Benchmark for C15 LuCo2

Band gap
- calculated, GGA-PBEsol: 0.00 eV
- calculated, r²SCAN: 0.00 eV
- calculated, GGA-PBE: 0.00 eV
- calculated, DFT-LDA: 0.00 eV
- experiment: 0 eV (a metal, no gap)

Volume
- calculated, GGA-PBEsol: 13.98 Å³/atom
- calculated, r²SCAN: 14.62 Å³/atom
- calculated, CHGNet 0.3.0 (machine-learned potential): 14.51 Å³/atom
- calculated, SevenNet-0 (machine-learned potential): 14.62 Å³/atom
- calculated, GGA-PBE: 14.77 Å³/atom
- experiment: 15.06 Å³/atom (diffraction)

Lattice constant a
- calculated, GGA-PBE: 7.078 Å
- calculated, GGA-PBEsol: 6.949 Å
- experiment: 7.123 Å (diffraction)